Calculated properties

Calculations on danburite (CaSi<sub>2</sub>B<sub>2</sub>O<sub>8</sub>) with B3LYP yield a static k value of 7.2. Measurements on it find a static permittivity of 6.74 (by parallel-plate capacitance, on a single crystal). Calculations on c-BN with r2SCANh yield a static k value of 6.8. In experiments on it, the static permittivity is 7.1 (300 K, infrared reflectivity). With revPBE, we obtain for scheelite-type SrMoO<sub>4</sub> (space group I4<sub>1</sub>/a, no. 88) a static k value of 11.3. Experiment gives it a static permittivity of 9.49 (ceramic, microwave frequency). With HSEsol, we obtain for NaI (space group Fm-3m) a static k value of 7.1. Measurements on NaI (Fm-3m) find a static permittivity of 7.3. With hybrid DFT (HSE06), we obtain for antifluorite Mg<sub>2</sub>Sn a static k value of 23.5. Measurements on it find a static permittivity of 23.75. With revPBE, we obtain for cubic LiH (lithium hydride) (space group Fm-3m, no. 225) a static k value of 15.5. In the lab, it shows a static permittivity of 12.9 (table mostly at 300 K). With HSE06+D3, we obtain for β-PbF<sub>2</sub> a static k value of 31.5. When PbF2 (Fm-3m) is measured, the static permittivity is 29.3 (cubic). Calculations on B1 RbI with r2SCAN+rVV10 yield a static k value of 4.5. Measurements on it find a static permittivity of 4.9 (single crystal, 293 K, at 1 kHz). Calculations on CdCl2-type NiI<sub>2</sub> with revPBE (remark: it relaxed far from the starting structure) yield a static k value of 6.2. Experiment gives it a static permittivity of 6.2 (along c, infrared reflectivity). Calculations on monoclinic Bi<sub>2</sub>Mo<sub>2</sub>O<sub>9</sub> (bismuth molybdenum oxide) (space group P2<sub>1</sub>/c, no. 14) with r2SCAN+D4 yield a static k value of 34.3. Experimentally, it has a static permittivity of 38 (ceramic, at microwave frequency). With DFT (LDA), we obtain for Sr3Ga3TaSi2O14 (space group P321) a static k value of 15.4. Experiment gives Sr3Ga3TaSi2O14 (P321) a static permittivity of 13.1 (Ca3Ga2Ge4O14 type, single crystal, in the basal plane). With r2SCAN+D3, we obtain for B1 BaO a static k value of 54.1. Experiment gives it a static permittivity of 34 (dielectric measurement up to radio frequencies).